Calculated properties

## CaZrPbO5 (space group P-1, no. 2)
SevenNet-l3i5 (machine-learned potential) results
formation energy: -2.31 eV per atom

## CsAgHfF6 (space group P312, no. 149)
HSE results
theoretical band gap: 5.46 eV

## ZrTe (space group P-6m2, no. 187), under uniaxial strain of -1.5% in the [11-20] direction
HSE results
lowest optical phonon at the zone centre (negative if imaginary): 208.6 cm⁻¹

## Pb2CdS3 (space group Immm, no. 71), (001) biaxial strain, ε = +4.5%
r²SCAN results
lattice constant a: 4.237 Å
lattice constant b: 6.161 Å
lattice constant c: 11.92 Å
density: 6.647 g/cm³
mean distance to the nearest neighbour: 2.833 Å
shortest distance from Cd to its first shell of neighbours: 2.763 Å

## Ca2PtPd (space group P4/mmm, no. 123)
optB88-vdW results
remark: doubtful: it relaxed to a cell whose proportions differ from the given one's by over 8%
formation energy: -0.96 eV per atom

## NaInTe2 (space group P-3m1, no. 164)
PET-OMat-S (machine-learned potential) results
lowest optical phonon at the zone centre (negative if imaginary): 66.76 cm⁻¹
mean lattice thermal conductivity at 300 K: 0.767 W/(m K)
lattice thermal conductivity across the c axis at 300 K: 0.877 W/(m K)
lattice thermal conductivity along the c axis at 300 K: 0.547 W/(m K)
mean lattice thermal conductivity at 300 K with a single isotope of each element: 0.768 W/(m K)

## LiY2AuO2Te2 (space group P-4m2, no. 115)
GGA-PBEsol results
remark: doubtful
hole mass (harmonic mean over directions): 0.360 m_e

## SnGe2Si5 (space group P-42m), +2% uniaxial strain along [001]
r²SCAN results
energy relative to the unstrained cell: 3.111 meV/atom
uniaxial stress, positive in tension: 2.298 GPa

## LiLa2AuO2Te2 (space group P-4m2), -0.75% biaxial strain in the (001) plane
MS-B86bl results
energy relative to the unstrained cell: 1.244 meV/atom
mean in-plane stress, positive in tension: -0.837 GPa

## Zn2STe (space group P3m1), +1.5% uniaxial strain along [0001]
GGA-PBEsol results
volume: 23.6 Å³ per atom

## AsOF (space group Pna21), +1% uniaxial strain along [001]
r2SCAN+D3(BJ) results
volume: 16.8 Å³ per atom

## NbRu3RhAl3 (space group Amm2)
r²SCAN results
electron-phonon coupling constant λ: 0.173
electrons' mean free path at 300 K: 14.72 nm

## CsCu3SSe (space group P3m1, no. 156)
MS0 results
volume: 28.5 Å³ per atom

## In6PAs5 (space group C222, no. 21)
PET-OMAD-S (machine-learned potential) results
volume: 27.8 Å³ per atom

## wolframite-type InVO4
GGA-PBEsol results
volume: 11.0 Å³ per atom
measured: InVO4 (Cmcm): volume 13.53 Å³/atom (diffraction)

## TiZn2Ga (space group P4/mmm, no. 123), using the VZn2Ga cell parameters
vdW-DF2 results
density of states within about 0.2 eV of the Fermi level: 0.409 states/eV per atom
mean Fermi velocity: 4.820 10⁵ m/s